DFT results

Compound  Symmetry  System  measured  Method  Remark  Result
Mn1 O4 Pr1  P2_1/c, No. 14  (110)-oriented surface, against: Si  -  HSE06, as a correction to r²SCAN+rVV10  about 0.4 eV more on a face of like energy; 4f levels left out  ionisation energy by HSE06 7.34 eV; electron affinity by HSE06 4.38 eV
silver gallium ditelluride  I-42d, No. 122  (110)-oriented surface  -  band alignment in G0W0 (on r²SCAN's bands)  -  ionisation energy by G0W0 5.78 eV; electron affinity by G0W0 4.36 eV
Sr2CoWO6  P21/c  face: (0 1 0), u: Co 4.3  -  r²SCAN+U with 4.3 eV on Co  -  overpotential of oxygen evolution 1.02 V; free energy of the step from OH to O 2.25 eV; free energy of adsorbed OH 0.26 eV
chalcopyrite magnesium germanium diarsenide  -  -  -  the study of doping limits (r²SCAN, against HSE06's band edges)  -  n-type doping limit below the conduction-band bottom 0.10 eV; p-type doping limit above the valence-band top 0.15 eV
Ruddlesden-Popper Ba3Zr2S7  I4/mmm, No. 139  -  volume = 26.55 Å³/atom (295 K, diffraction)  r²SCAN+rVV10  -  volume 26.6 Å³ per atom
N6 Ta1 Ti5  C2/m, No. 12  (131)-oriented surface  -  r²SCAN  on (131), O next to Ta, H to N and Ta  barrier to splitting adsorbed H2O in r2SCAN 0.33 eV; transition-state energy for splitting H2O in r2SCAN -0.371 eV
Bi1 Ca1 Sc1  I4/mmm, No. 139  -  -  revTPSS  -  volume 28.6 Å³ per atom
PdF2-type magnesium difluoride  -  (311)-oriented surface  -  r²SCAN+rVV10  -  surface energy 1.01 J/m²
K2Th2Se5  Cmcm  -  -  the study of doping limits (r²SCAN+rVV10, against HSE06's band edges)  -  n-type doping limit below the conduction-band bottom 0.01 eV
Ge1 Sc1 Ta1  P4/nmm, No. 129  -  -  GGA-PBEsol  -  volume 18.5 Å³ per atom
Se1 Sn5 Te4  R-3m, No. 166  -  -  vdW-DF-cx  -  magnetic moment 0.00 μB per atom
Ag1 Ga1 Hg2 Se4  I-42m, No. 121  start: HSE06  -  G0W0@HSE06  -  least direct gap by G0W0 from HSE06 0.72 eV; excess of the least direct gap over the band gap by G0W0 from HSE06 0.00 eV
Ga2 Ni4 Ti3  P-3m1, No. 164  (01-12)-oriented surface, NM calculation  -  r²SCAN  -  work function 3.78 eV
C1 Si3 Ti5  P6_3/mcm, No. 193  -  -  r²SCAN  -  shear modulus 120 GPa; Young's modulus 288 GPa
barium gallate  P6_3, No. 173  -  -  r²SCAN  -  shear modulus 36 GPa; Young's modulus 94 GPa
Ca3 Cu12 O48 Pd1 Sn16  Fmm2, No. 42  -  -  HSE  -  volume 11.2 Å³ per atom